Calculated properties

Q: What does HSE06 give for Li_{Zn} in Cu3Zn in I4/mmm (substituted fraction x = 1/9)?
A: The ΔE_sub is 0.17 eV.

Experimentally, YBiO3 (defective fluorite-type cubic, Fm-3m) has a smallest direct gap of 3.6 eV (film, spectroscopic ellipsometry and optical transmission).
Q: What does HSE06 give for the (0001) face of YBiO3 in R-3 (d_slab = 14.8 Å)?
A: The calculated smallest valence-to-conduction band gap at the same k-point is 3.779 eV.

Q: What does PBEsol give for a (11-20) film of BaCu2Al (about 13 Å thick (on the ordered crystal's own axes), with La for the outermost Ba)?
A: The ⟨dNN⟩ is 2.631 angstrom, the vertical distance between the top and bottom atoms is 10.58 angstrom and the shortest interatomic distance between a substituted site and the remainder of the film is 3.025 angstrom.

Q: What does PBEsol give for Ru2Al3 in I4/mmm?
A: The near-Fermi-level density of states (DOS, window half-width ≈ 0.4 eV) is 0.348 states/eV per atom.

Task: estimate the r²SCAN+D3(BJ)-ATM result for Ca2Mg25Sc18Ru9 in Cmmm (intermediate defect pair) (remark: doubtful).
Answer: E(pair) − E(isolated defects) -0.261 eV

Task: estimate the PET-OMat-S (machine-learned potential) result for Pd3Au3Ag in P6_3/m.
Answer: G_Hill 35.63 GPa, Hill Young's modulus EH 98.46 GPa, elastic constant C11 194.7 GPa, elastic constant C12 122.3 GPa, elastic constant C13 99.40 GPa and elastic constant C33 214.7 GPa

Task: estimate the LDA result for Sb_{Mg} in wurtzite-stannite MgCu2SiS4 (substituted fraction x = 1/4).
Answer: M_tot per cell 1 Bohr magnetons and maximum local spin moment 0.679 Bohr magnetons

Q: What does HSE06 give for the (11-20) surface of HgZn4S2Te3 in R3m (4.1 Å film)?
A: The calculated electronic band gap is 3.11 eV.

Task: estimate the r2SCAN result for the (010) face of ZnP2 in Pna2_1 (d_slab = 5.1 Å).
Answer: ⟨dNN⟩ 2.213 angstrom, slab thickness d between the centres of the outermost atoms 3.792 angstrom and minimum interatomic distance 2.070 angstrom

Task: estimate the r2SCAN result for the (110) face of Y3PdCu2 in P4/mmm (d_slab = 9.7 Å).
Answer: E_surf 1.13 J/m^2

Q: What does PBEsol give for the (100) surface of Co2AgCu in I4/mmm (8.9 Å film)?
A: The work function φ is 4.62 eV.

Q: What does LDA give for Ru substituting for Ir in LiSr3IrO6 in R-3c (1 in 4) (remark: doubtful: it includes the strain energy of another functional's geometry)?
A: The ΔE_sub is -0.44 eV.

Q: What does r2SCAN give for Co13Ni3 in Amm2?
A: The near-Fermi-level density of states (DOS, window half-width ≈ 0.4 eV) is 0.787 states/eV per atom, the spin polarisation in the vicinity of the Fermi level is -66.97 % and the maximum local spin moment is 1.903 Bohr magnetons.

Q: What does r2SCAN give for Ti3MoC4 in I4/mmm?
A: The calculated electronic band gap is 0.00 eV.

Task: estimate the MACE-MPA-0 (machine-learned potential) result for the (11-20) face of LaRhCuZn in R3m (d_slab = 6.4 Å).
Answer: E_surf 1.00 J/m^2

Task: estimate the PET-OMat-S (machine-learned potential) result for BaPb4TeS4 in Imm2.
Answer: atomic volume 30.1 A^3/atom

Task: estimate the HSE12s result for the (101) face of YPdAs2 in P4/nmm (d_slab = 11.1 Å).
Answer: calculated electronic band gap 0.00 eV

Q: What does mBEEF give for the (110) face of Zn2PAt in I-42d (d_slab = 4.2 Å)?
A: The electron affinity χ is 3.44 eV.

Q: What does PBEsol give for V_{Ti}[0] in Ti6PtAu in Pm-3 (32 atoms per supercell)?
A: The near-Fermi-level density of states (DOS, window half-width ≈ 0.4 eV) is 1.193 states/eV per atom.

Q: What does SCAN give for Fe6SiGe2 in P-62m?
A: The near-Fermi-level density of states (DOS, window half-width ≈ 0.4 eV) is 0.449 states/eV per atom, the spin polarisation in the vicinity of the Fermi level is -62.11 % and the maximum local spin moment is 2.543 Bohr magnetons.

Q: What does PBEsol give for Te_{Sb} in chalcopyrite ZnGeSb2 in I-42d (substituted fraction x = 1/16)?
A: The calculated energy separation between the highest filled and lowest empty states is 0.000 eV.

Q: What does TM give for V_{N}[0] (site 3 of 5) in ordered Hf0.6Zr0.4N in Cm (30 atoms per supercell)?
A: The near-Fermi-level density of states (DOS, window half-width ≈ 0.4 eV) is 0.371 states/eV per atom.

Task: estimate the HSE06 result for N_{i}[0] in LaPd4P2 in P4_2/mnm (28-atom supercell, referenced to the pure elements) (remark: doubtful: it includes the strain energy of another functional's geometry).
Answer: defect formation enthalpy ΔHf 0.49 eV

Task: estimate the vdW-DF-C09 result for ordered Cs0.75Rb0.25CO in Amm2 (remark: doubtful: it includes the strain energy of another functional's geometry).
Answer: enthalpy of formation -0.98 eV/atom